DFT results

We ran r2SCAN+rVV10, from the optical spectrum on L10 NiPt (space group P4/mmm) and found that its plasma frequency of the conduction electrons is 7.35 eV.

We ran r2SCAN meta-GGA on Sc4SiTe3 (space group P2/c) and found that its Drude plasma frequency calculated with r2SCAN is 2.79 eV, its ρ(300 K) for 8 nm × 8 nm wire from r2SCAN is 49.1 μΩ cm, its ρph(77 K) from Ziman's formula with r2SCAN is 5.28 μΩ cm, its Drude transport lifetime τtr at T = 300 K is 17.7 fs, its temperature coefficient of the phonon-limited resistivity at 300 K in r2SCAN is 0.369 % per K and its resistivity anisotropy ρ_max/ρ_min (r2SCAN) is 2.33.

When BaIn2As2 (space group P2/m) (temperature: 300, bands: hse06, carriers: electrons, doping: 18) is calculated with phonons at Γ and the response to a field (r2SCAN), the relative permittivity εr (static, AMSET input) is 19.7 and the effective POP energy is 19 meV.

When Si3N4 (Fd-3m) is measured, the band gap is 4.8 eV (cubic spinel, powder, soft X-ray absorption and emission spectroscopy). When gamma-Si3N4 (space group Fd-3m) is calculated with GW (G₀W₀@r2SCAN), the theoretical VBM–CBM gap is 5.45 eV.

We ran AMSET without the carriers' screening of phonons (r2SCAN's bands fitted to HSE06's, with spin-orbit coupling) on GeSi2Te6 (space group C2/c) and found that its fraction of hole scattering due to polar phonons in the pure crystal at 600 K is 92 %, its p-type power factor anisotropy at 600 K (AMSET, best-axis peak over worst-axis value at the same doping) is 1.5, its p-type PF_max (AMSET, best axis, 600 K) is 8.0 μW/(cm K²), its p-type conductivity at p = 10¹⁹ cm⁻³ and 600 K (AMSET) is 57 S/cm and its μp from AMSET at 600 K and 10¹⁹ holes/cm³ is 36 cm²/(V s).

When NiHo2BaO5 (space group Immm) is calculated with Boltzmann equation in r2SCAN+U, the off-diagonal share of the phonon thermal conductivity at 300 K in an r2SCAN+U BTE calculation is 13.00 % and the r2SCAN+U BTE mode-averaged phonon linewidth normalized by frequency at 300 K is 4.50 %.

We ran r2SCAN meta-GGA on CuLaTe2 (space group P3m1) and found that its bulk modulus K is 48 GPa.

We ran HSE06 hybrid DFT on SnBeP2 (space group I-42d) and found that its theoretical VBM–CBM gap is 1.63 eV.

We ran strained cells' levels (r2SCAN, without spin-orbit coupling) on Au3K2RbP2 (space group R-3m) and found that its deformation potential E_def of the valence band is 2.3 eV.

When Cs3CO3F (space group R-3c) is calculated with r2SCAN meta-GGA, the calculated density is 4.39 g/cm³, the decomposition energy ΔEd (compound minus competing phases) is 12 meV atom⁻¹ and the cohesive energy of the solid is 4.50 eV per atom.

When Ni3Fe2 (space group C2/m) is calculated with r2SCAN meta-GGA, the width of the hyperbolic energy window is 0.00 eV, the C*ab is 2, the L* value is 84, the a* is 0.00, the b* is 2 and the minimum plasma energy over polarizations is 6.21 eV.

We ran r2SCAN meta-GGA on the (102) face of ScSr2F7 (space group P21/c) and found that its E_vac − E_VBM is 8.54 eV.